DFT results

(111)-oriented Be$_2$CoFe surface in No. 139 by r²SCAN → surface energy γ 2.55 J/m²
GaBiGe$_2$Te$_6$ in No. 146, temperature: 300 by r2SCAN+rVV10 → LTC in the direction of easiest heat flow at 300 K from the phonon Boltzmann equation at the r2SCAN level 1.45 W/mK, lattice contribution to the thermal conductivity at 300 K (directional average, single isotope per element, r2SCAN + BTE) 1.15 W/mK, r2SCAN BTE 4ph share of heat-carrying phonon scattering at T = 300 K 5.0 %, thermal-conductivity-weighted median phonon mean free path at 300 K from r2SCAN BTE calculations 42.0 nm, κ$_{lat}$ along the a axis at 300 K from the phonon Boltzmann equation in r2SCAN 1.45 W/mK, lattice thermal cond. κ$_{latt}$ ∥ b (T = 300 K, r2SCAN, Boltzmann eq.) 1.45 W/mK
FeMn$_4$Ge$_3$ in No. 162 by r²SCAN → bulk modulus B$_0$ 109 GPa
HgMgBaSb$_2$ in No. 62, temperature: 600, bands: hse06, carriers: electrons, doping: 19 by perturbation theory (r2SCAN) → ε$_∞$ (AMSET input) 14.4
KTlSe in Pbcm by r2SCAN+rVV10 → magnetic moment 0.00 μB/atom
SiP in P42/m by r²SCAN → formation energy from the elements -0.15 eV per atom [experiment: SiP (Cmc21): formation enthalpy -15 kcal/mol]
BaAs$_2$O$_6$ in No. 193, temperature: 300 by HSE06 → c-axis lattice thermal conductivity at 300 K from the Boltzmann transport equation with HSE06 6.25 W/mK
Sc(C$_2$H$_3$O$_3$N$_2$)(OH)F in No. 9 by HSE06 (remark: without LO-TO splitting) → highest optical phonon frequency at Γ 3656 cm⁻¹
ZnCdSiSe$_4$ in No. 82 by HSEsol → cell volume per atom 24.1 A^3/atom
Mo$_2$VHf$_2$ScC$_6$ in No. 166 by r²SCAN → density 9.03 g/cm^3, energy above the lowest-energy combination of other phases 46 meV per atom, cohesive energy (E$_{coh}$) 7.14 eV per atom, N(E$_F$) 0.35 per eV per atom
Fe$_5$Nb$_4$Sb$_4$ in No. 215, j: 0.2, double counting: fixed, bands: r2scan, kelvin: 600 by r2SCAN+DMFT at 600 K with J = 0.2 eV and a fixed double counting → relative change in ρ at one-tenth of the assumed scattering rate 75 %
In$_2$SrO$_4$ in No. 63 by r²SCAN → formation energy from the elements -2.20 eV per atom
M'-TaErO$_4$, temperature: 300 by r²SCAN → LTC in the direction of easiest heat flow at 300 K from the phonon Boltzmann equation at the r2SCAN level 8.34 W/mK, lattice contribution to the thermal conductivity at 300 K (directional average, single isotope per element, r2SCAN + BTE) 6.53 W/mK, r2SCAN BTE 4ph share of heat-carrying phonon scattering at T = 300 K 4.7 %, thermal-conductivity-weighted median phonon mean free path at 300 K from r2SCAN BTE calculations 24.7 nm, κ$_{lat}$ along the a axis at 300 K from the phonon Boltzmann equation in r2SCAN 7.51 W/mK, lattice thermal cond. κ$_{latt}$ ∥ b (T = 300 K, r2SCAN, Boltzmann eq.) 4.45 W/mK
MnBe3 in P63/mmc, (20-21) surface by r²SCAN → surface energy γ 2.29 J/m²
V$_2$O$_3$ in No. 15 by r2SCAN+U (remark: the magnetic order is undecided) → site magnetic moment (max.) 1.46 μ_B, μ_0M_s 0.00 T [experiment: ordered moment 1.2 μB (monoclinic, for V, neutron diffraction)]
SnAu$_2$CdS$_4$ in No. 51, temperature: 300 by Boltzmann equation in the hybrid HSE06 → direction-averaged lattice thermal conductivity κ$_{lat}$ at 300 K from the HSE06 phonon BTE 2.74 W/mK, κ$_L$ along the lowest-κ$_L$ direction (HSE06, 300 K) 2.30 W/mK, HSE06 anisotropy ratio (max/min) of the lattice thermal conductivity at 300 K 1.3, mean relative phonon linewidth at 300 K (HSE06) 2.8 %, relative weight of the Wigner coherence term in κ$_{lat}$ at 300 K (BTE with the HSE06 hybrid functional) 6.54 %
La$_2$CaO$_4$ in No. 122 by r²SCAN → density 6.13 g/cm^3, cohesive energy (E$_{coh}$) 6.50 eV per atom
Ge$_2$Te$_3$ in No. 148, carriers: holes, per-atom: 0.1 by r²SCAN → superconducting critical temperature T$_c$ at a hole concentration of 0.1 per atom in r2SCAN 2.3 K, anisotropic T$_c$ at a doping of 0.1 holes per atom (r2SCAN) 2.5 K, λ (r2SCAN, 0.1 holes/atom) 0.84, logarithmic average frequency of the Eliashberg function α²F(ω) from r2SCAN with 0.1 doped holes per atom 4.4 meV
DyCuSi in P63/mmc, (0001) surface by r²SCAN → surface energy γ 1.71 J/m²
rock salt YTe by PBEsol → modulus of rigidity (G) 24 GPa, Young's modulus 64 GPa
Sc$_3$Lu$_2$O$_7$ in No. 12 by r²SCAN → cell volume per atom 11.5 A^3/atom
alumotantite (TaAlO$_4$) by r²SCAN → cell volume per atom 10.0 A^3/atom [experiment: volume 10.06 Å³/atom (diffraction)]
V$_2$OF$_9$ in No. 2 by r2SCAN+U+rVV10 → modulus of rigidity (G) 11 GPa, Young's modulus 26 GPa
HfAl$_2$Mn$_2$ON$_4$ in No. 160 by r²SCAN → cell volume per atom 11.6 A^3/atom